Within DFT (PBE), Sn2SiGe7C10 in C2 is found to have a lattice constant a of 4.679 Å, a cell parameter along the b axis of 23.52 Å, a unit-cell parameter c of 4.679 Å, a volumetric mass density of 5.766 g/cc, a ⟨dNN⟩ of 2.001 Å and a β angle of the conventional unit cell of 90.00 deg.

Zn5S4Te in I-4m2 (-4.5% biaxial strain in the (001) plane) was studied in DFT (LDA), where its lattice constant a equals 3.691 Å, its unit-cell parameter c equals 28.50 Å, its volumetric mass density equals 4.985 g/cc, its ⟨dNN⟩ equals 2.310 Å, its min. Zn–1NN distance equals 2.285 Å and its longest Zn–neighbour distance in the first coordination sphere equals 2.522 Å.

Within PBE+D3(BJ), HfSeTe in P3m1 (+3% uniaxial strain along [1-100]) is found to have a lattice constant a of 3.874 Å, a unit-cell parameter c of 6.338 Å, a volumetric mass density of 7.903 g/cc, a ⟨dNN⟩ of 2.735 Å, a min. Te–1NN distance of 2.880 Å and a longest Te–neighbour distance in the first coordination sphere of 2.903 Å.

SbGaSe2Te in Cm (-1% (100) biaxial strain) was studied in PBE+D3(BJ), where its lattice constant a equals 19.11 Å, its cell parameter along the b axis equals 3.894 Å, its unit-cell parameter c equals 6.844 Å, its volumetric mass density equals 6.261 g/cc, its ⟨dNN⟩ equals 2.737 Å and its min. Se–1NN distance equals 2.572 Å.

Measurements on MnPd (Pm-3m) find a = 3.16 Å (β, CsCl type, approximate). Within DFT (LDA), MnPd in Pm-3m is found to have a lattice constant a of 3.002 Å, a volumetric mass density of 9.902 g/cc and a ⟨dNN⟩ of 2.600 Å.

Within PBE+U, Cr2SeO5 in C2/m is found to have a lattice constant a of 9.927 Å, a cell parameter along the b axis of 6.816 Å, a unit-cell parameter c of 8.169 Å and a β angle of the conventional unit cell of 121.5 deg.

GaAl in C2/m was studied in DFT (r2SCAN), where its lattice constant a equals 9.624 Å, its cell parameter along the b axis equals 2.923 Å, its unit-cell parameter c equals 4.795 Å, its volumetric mass density equals 4.859 g/cc, its ⟨dNN⟩ equals 2.799 Å and its β angle of the conventional unit cell equals 101.5 deg.

CdZnO2 in P3m1 (-2% (0001) biaxial strain) was studied in DFT (PBEsol), where its lattice constant a equals 3.312 Å, its unit-cell parameter c equals 5.743 Å, its volumetric mass density equals 6.384 g/cc, its ⟨dNN⟩ equals 2.008 Å, its min. Cd–1NN distance equals 2.159 Å and its longest Cd–neighbour distance in the first coordination sphere equals 2.183 Å.

WMoN2 in Cc was studied in DFT (r2SCAN), where its lattice constant a equals 5.740 Å, its cell parameter along the b axis equals 10.04 Å, its unit-cell parameter c equals 5.658 Å, its volumetric mass density equals 12.54 g/cc, its ⟨dNN⟩ equals 2.155 Å and its β angle of the conventional unit cell equals 90.01 deg.

MnFe2Ni5 in C222 (+1% (001) biaxial strain) was studied in DFT (PBEsol), where its lattice constant a equals 4.972 Å, its cell parameter along the b axis equals 7.195 Å, its unit-cell parameter c equals 4.925 Å, its volumetric mass density equals 8.674 g/cc, its ⟨dNN⟩ equals 2.444 Å and its min. Mn–1NN distance equals 2.462 Å.

Experimentally, unstrained ZnSiO3 (amorphous) has a density of 3.86 g/cm³ (glass). Within DFT (PBEsol), ZnSiO3 in R32 (uniaxial [11-20] strain of +1.5%) is found to have a lattice constant a of 4.903 Å, a unit-cell parameter c of 12.75 Å, a volumetric mass density of 5.247 g/cc, a ⟨dNN⟩ of 1.834 Å, a min. O–1NN distance of 1.775 Å and a longest O–neighbour distance in the first coordination sphere of 1.955 Å.

When BaSnS2 (monoclinic, P21/c) is measured, a = 6.092, b = 12.162, c = 6.246 Å (P21/c setting, powder XRD, on the paper's own axes). When unstrained BaSnS2 (monoclinic, P21/c) is measured, the density is 4.6298 g/cm³ (from X-ray cell). Within DFT (r2SCAN), BaSnS2 in P21/c (uniaxial [010] strain of +1%) is found to have a lattice constant a of 6.131 Å, a cell parameter along the b axis of 12.45 Å, a unit-cell parameter c of 6.302 Å, a volumetric mass density of 4.450 g/cc, a ⟨dNN⟩ of 2.711 Å and a min. Ba–1NN distance of 3.170 Å.

ZrMoN2 in R-3m was studied in DFT (PBEsol), where its lattice constant a equals 3.164 Å, its unit-cell parameter c equals 14.91 Å, its volumetric mass density equals 8.292 g/cc, its ⟨dNN⟩ equals 2.203 Å, its min. Mo–1NN distance equals 2.196 Å and its longest Mo–neighbour distance in the first coordination sphere equals 2.196 Å.

Within DFT (PBEsol), Hf2TiC3 in P2/m is found to have a lattice constant a of 5.527 Å, a cell parameter along the b axis of 3.195 Å, a unit-cell parameter c of 7.816 Å, a volumetric mass density of 10.61 g/cc, a ⟨dNN⟩ of 2.236 Å and a β angle of the conventional unit cell of 90.05 deg.

Within DFT (PBEsol), Pd5CoSi2Ge in Amm2 (uniaxial [100] strain of -1%) is found to have a lattice constant a of 3.545 Å, a cell parameter along the b axis of 11.15 Å, a unit-cell parameter c of 6.233 Å, a volumetric mass density of 9.703 g/cc, a ⟨dNN⟩ of 2.383 Å and a min. Ge–1NN distance of 2.346 Å.

Within DFT (PBE), CoAl4 in R-3m is found to have a lattice constant a of 2.827 Å, a unit-cell parameter c of 32.09 Å, a volumetric mass density of 3.743 g/cc and a ⟨dNN⟩ of 2.601 Å.

In the lab, PbTiO3 (P4mm) shows a = 3.897, c = 4.144 Å (tetragonal) and a density of 7.94 g/cm³ (tetragonal, calculated from crystal structure). Within DFT (PBEsol), macedonite (PbTiO3) is found to have a lattice constant a of 3.874 Å, a unit-cell parameter c of 4.212 Å, a volumetric mass density of 7.961 g/cc and a ⟨dNN⟩ of 1.996 Å.

YFe10Ge2 in Immm was studied in DFT (PBE), where its lattice constant a equals 4.770 Å, its cell parameter along the b axis equals 8.414 Å and its unit-cell parameter c equals 8.495 Å.

Within DFT (PBEsol), Cd2SSe in R3m is found to have a lattice constant a of 4.212 Å, a unit-cell parameter c of 20.68 Å, a volumetric mass density of 5.266 g/cc, a ⟨dNN⟩ of 2.553 Å, a min. S–1NN distance of 2.524 Å and a longest S–neighbour distance in the first coordination sphere of 2.552 Å.

Within DFT (PBE), Ga3AlAs4 in Amm2 (uniaxial [001] strain of -3%) is found to have a lattice constant a of 4.117 Å, a cell parameter along the b axis of 8.227 Å, a unit-cell parameter c of 11.16 Å, a volumetric mass density of 4.710 g/cc, a ⟨dNN⟩ of 2.481 Å and a min. Ga–1NN distance of 2.487 Å.

Experiment gives unstrained SnGeSb2Te5 (trigonal, P-3m1) a density of 6.46 g/cm³ (X-ray density). SnGeSb2Te5 in Cm (uniaxial [001] strain of -1%) was studied in DFT (r2SCAN), where its lattice constant a equals 13.78 Å, its cell parameter along the b axis equals 6.178 Å, its unit-cell parameter c equals 9.706 Å, its volumetric mass density equals 6.039 g/cc, its ⟨dNN⟩ equals 2.875 Å and its min. Te–1NN distance equals 2.723 Å.

Fe7Ru in P-6m2 (external pressure of 4 GPa) was studied in DFT (r2SCAN), where its lattice constant a equals 4.936 Å, its unit-cell parameter c equals 3.886 Å, its volumetric mass density equals 9.963 g/cc and its ⟨dNN⟩ equals 2.395 Å.

When HfO2 (tetragonal, P42/nmc) at ambient pressure is measured, the density is 10.01 g/cm³ (theoretical density). Within DFT (PBEsol), HfO2 in Pa-3 (external pressure of 3 GPa) is found to have a lattice constant a of 5.107 Å, a volumetric mass density of 10.49 g/cc, a ⟨dNN⟩ of 2.085 Å and an average Hf-site bond length (6 nearest neighbors) of 2.085 Å.

Measurements on FeNi2 (awaruite, Pm-3m) find a density of 8.1 g/cm³ (natural mineral, specific gravity, minor Co, S and SiO2). FeNi2 in I4/mmm was studied in DFT (PBE), where its lattice constant a equals 2.514 Å, its unit-cell parameter c equals 10.59 Å, its volumetric mass density equals 8.598 g/cc and its ⟨dNN⟩ equals 2.503 Å.

Within PBE+U, Mn3Ta4O13 in Cm is found to have a lattice constant a of 12.91 Å, a cell parameter along the b axis of 7.492 Å, a unit-cell parameter c of 7.360 Å and a β angle of the conventional unit cell of 124.0 deg.

PdAuSn8 in C222 (+0.75% (001) biaxial strain) was studied in DFT (PBEsol), where its lattice constant a equals 6.550 Å, its cell parameter along the b axis equals 11.67 Å, its unit-cell parameter c equals 6.388 Å, its volumetric mass density equals 8.524 g/cc, its ⟨dNN⟩ equals 2.801 Å and its min. Sn–1NN distance equals 2.795 Å.

Experimentally, K2PtC2 (P-3m1) has a = 5.123 Å (298 K, neutron powder diffraction). Within DFT (r2SCAN), K2PtC2 in P-3m1 is found to have a lattice constant a of 5.134 Å, a unit-cell parameter c of 5.198 Å, a volumetric mass density of 4.161 g/cc, a ⟨dNN⟩ of 2.103 Å, a min. K–1NN distance of 3.009 Å and a longest K–neighbour distance in the first coordination sphere of 3.009 Å.

FeCoO2 in P4/mmm was studied in DFT (PBEsol) (remark: not the ground state), where its lattice constant a equals 2.990 Å, its unit-cell parameter c equals 4.188 Å, its volumetric mass density equals 6.511 g/cc, its ⟨dNN⟩ equals 2.094 Å, its min. Fe–1NN distance equals 2.094 Å and its longest Fe–neighbour distance in the first coordination sphere equals 2.114 Å.

Within PBE+D3(BJ), PbZnI4 in P3m1 (+2.4% (0001) biaxial strain) is found to have a lattice constant a of 4.324 Å, a unit-cell parameter c of 13.75 Å, a volumetric mass density of 5.819 g/cc, a ⟨dNN⟩ of 3.069 Å, a min. Pb–1NN distance of 3.209 Å and a longest Pb–neighbour distance in the first coordination sphere of 3.210 Å.

Within DFT (PBE), CuPt-ordered GaAlAs2 in R3m is found to have a lattice constant a of 4.060 Å, a unit-cell parameter c of 19.88 Å, a volumetric mass density of 4.328 g/cc, a ⟨dNN⟩ of 2.484 Å, a min. As–1NN distance of 2.481 Å and a longest As–neighbour distance in the first coordination sphere of 2.492 Å.

Within DFT (r2SCAN), HfTiCSi in R3m (+3% biaxial strain in the (0001) plane) is found to have a lattice constant a of 3.278 Å, a unit-cell parameter c of 19.03 Å, a volumetric mass density of 7.493 g/cc, a ⟨dNN⟩ of 2.341 Å, a min. Ti–1NN distance of 2.208 Å and a longest Ti–neighbour distance in the first coordination sphere of 2.208 Å.

Within DFT (LDA), SnSi4CGe4 in R3m (at 9 GPa) is found to have a lattice constant a of 3.679 Å, a unit-cell parameter c of 46.32 Å, a volumetric mass density of 4.896 g/cc, a ⟨dNN⟩ of 2.205 Å, a min. C–1NN distance of 1.864 Å and a longest C–neighbour distance in the first coordination sphere of 1.864 Å.